Simulation summary

Within rVV10, Hf2PtSe6 (R-3) (on the lattice of Hf2ZrSe6) is found to have a lowest zone-center optical phonon frequency (negative if imaginary) of 32.13 cm^-1.
Within HSE06, AgCuIn2Se4 (I-4) (+3% shear strain between [001] and [100]) is found to have a calculated band gap of 0.82 eV. In experiments on AgCuIn2Se4 (alloy, I-42d), the band gap is 1.09 eV (film, 300 K, optical transmission).
Within HSE06, AlLuMgY (F-43m, #216) (at the lattice parameters of MgLaYAl) is found to have a near-Fermi-level density of states (DOS, window half-width ≈ 0.2 eV) of 0.527 states/eV per atom and an average vF of 4.889 10⁵ m/s.
fcc Ir (Fm-3m, #225) (-2.25% axial strain along [111] at fixed cross-section) was studied in LDA, where its near-Fermi-level density of states (DOS, window half-width ≈ 0.2 eV) equals 0.877 states/eV per atom, its average vF equals 8.161 10⁵ m/s, its free-carrier plasma energy averaged over all directions equals 11.01 eV, its ħω_p,ab equals 11.03 eV, its Drude plasma frequency for light polarized along c equals 10.96 eV and its ρ0λ averaged over transport directions equals 3.629 10⁻¹⁶ Ω m². When Ir (Fm-3m) is measured, the product of resistivity and mean free path is 3.8 10⁻¹⁶ Ω m² (film, 295 K, by Fuchs' model, Fuchs-Sondheimer fit of resistivity against thickness).
AlCV2 MAX phase (uniaxially strained by -1% along [11-20]) was studied in r2SCAN, where its lattice constant c equals 13.15 angstrom, its volumetric mass density equals 4.974 g/cc, its average nearest-neighbor distance ⟨dNN⟩ equals 2.183 angstrom, its minimum first-shell distance around C equals 2.003 angstrom, its longest C–X distance (X = first-shell neighbor) equals 2.012 angstrom and its average transverse strain equals 0.215 %. Measurements on unstrained AlCV2 (211 MAX phase, P63/mmc) find a density of 4.8 g/cm³. Measurements on unstrained AlCV2 (P63/mmc) find a = 2.91, c = 13.14 Å (powder, XRD).
AlB2-type B2Hf was studied in HSE06, where its heat of formation equals -1.09 eV/atom. When it is measured, the formation enthalpy is -80 kcal/mol (298 K).
B2BaRh3 (P6/mmm, #191) ((0001) in-plane biaxial strain of +1%) was studied in SevenNet-0 (machine-learned potential) (remark: without LO-TO splitting), where its maximum zone-center phonon frequency (no LO-TO splitting) equals 441 cm^-1.
Within LDA, Al2BiO6Sc (R3, #146) is found to have an atomic volume of 10.0 Å^3/atom.
Within r2SCAN, Ga4S3Se2Te (P1, #1) is found to have a heat of formation of -0.68 eV/atom.
Within HSE12s, CSi3 (P-3m1, #164) is found to have a lowest zone-center optical phonon frequency (negative if imaginary) of 94.25 cm^-1.
Within r2SCAN, AgBaYZn3 (Cc, #9) is found to have a mean bond length at the Zn site for 3-fold coordination of 2.620 angstrom and a mean bond length at the Ag site for 3-fold coordination of 2.697 angstrom.
NaRhF6 (R-3) was studied in PBEsol (remark: without LO-TO splitting), where its maximum zone-center phonon frequency (no LO-TO splitting) equals 640 cm^-1.
PtSi (P4/nmm) was studied in SCAN (remark: doubtful: it includes the strain energy of another functional's geometry), where its heat of formation equals -0.76 eV/atom. Measurements on PtSi (Pnma) find a formation enthalpy of -120 kJ/mol (298.15 K).
KO4TaTl2 (Cm, #8) ((001) in-plane biaxial strain of -0.5%) was studied in PBEsol (remark: without LO-TO splitting), where its maximum zone-center phonon frequency (no LO-TO splitting) equals 835 cm^-1.
AsGa4Sb3 (I-42m, #121) was studied in PBEsol, where its lowest zone-center optical phonon frequency (negative if imaginary) equals 55.63 cm^-1.
MgNi4Sb (F-43m) was studied in r2SCAN, where its near-Fermi-level density of states (DOS, window half-width ≈ 0.2 eV) equals 0.839 states/eV per atom.
Within HISS, AuNiP2Sr2 (P-6m2, #187) is found to have an atomic volume of 21.5 Å^3/atom.
N4ScV3 (Cmmm, #65) was studied in PET-OMat-S (machine-learned potential), where its K0 equals 274 GPa.
InLa2Sn (P4/mmm, #123) was studied in PBEsol, where its single-crystal elastic constant C13 equals 35.72 GPa, its single-crystal elastic constant C33 equals 76.19 GPa, its single-crystal elastic constant C44 equals 32.99 GPa, its Poisson's ratio (Voigt–Reuss–Hill average) equals 0.276, its polycrystalline longitudinal elastic wave velocity vl equals 3.581 km s⁻¹ and its shear sound speed (polycrystalline) equals 1.993 km s⁻¹.
Within PET-OMat-S (machine-learned potential), LaPd4Zn (Cmmm, #65) (remark: without LO-TO splitting) is found to have a maximum zone-center phonon frequency (no LO-TO splitting) of 243 cm^-1.
C6NbSi5 (P3m1, #156) was studied in r2SCAN, where its lowest zone-center optical phonon frequency (negative if imaginary) equals 39.97 cm^-1.
Within SCAN, Ga3In3S3Se2Te (P31m, #157) (remark: doubtful: it includes the strain energy of another functional's geometry) is found to have an energy relative to the composition-weighted average of InGaSSe and InGaSTe in their P3m1 forms of -1.646 meV atom⁻¹.
Si2Ta (Cmcm, #63) (at the lattice parameters of HfSi2) was studied in OFR2, where its near-Fermi-level density of states (DOS, window half-width ≈ 0.2 eV) equals 0.427 states/eV per atom.
C2CsCu (P4_2/mmc, #131) was studied in r2SCAN (remark: without LO-TO splitting), where its maximum zone-center phonon frequency (no LO-TO splitting) equals 1985 cm^-1. When it is measured, the highest zone-centre phonon is 1945 cm⁻¹ (powder, Raman).
Within HSE06+D3(BJ), F5N2P (P1, #1) (remark: without LO-TO splitting) is found to have a maximum zone-center phonon frequency (no LO-TO splitting) of 2474 cm^-1.
Be2Si2PSb3 (C2) was studied in HSE06, where its average distance from the Sb site to its 4 nearest neighbors equals 2.505 angstrom.
AgInMnTe3 (P1, #1) was studied in r²SCANh, where its largest single-site spin moment (m_max) equals 4.427 μB.
Within HSE06, MgCu2SiS4 (Pmn21) (+1.5% biaxial strain in the (001) plane) is found to have a calculated minimum vertical band gap of 3.013 eV. In experiments on unstrained MgCu2SiS4 (orthorhombic, Pmn21), the band gap is 3.2 eV.
Within PBEsol, ScAgSe2 (R3m) is found to have an atomic volume of 22.9 Å^3/atom.
Within PET-OMat-S (machine-learned potential), TiNiSi4 (R-3m) (+0.75% uniaxial strain along [11-20]) is found to have an atomic volume of 14.9 Å^3/atom.
Al5As2P2Sb (Imm2, #44) (pressure: 4 GPa) was studied in r2SCAN, where its cell length a equals 3.966 angstrom, its b lattice parameter equals 3.968 angstrom, its lattice constant c equals 27.96 angstrom, its volumetric mass density equals 3.535 g/cc, its average nearest-neighbor distance ⟨dNN⟩ equals 2.408 angstrom and its minimum first-shell distance around P equals 2.365 angstrom.
Within r²SCAN+D3(BJ)-ATM, AuO2F6 (P-1) (at 3 GPa) is found to have a largest single-site spin moment (m_max) of 0.334 μB.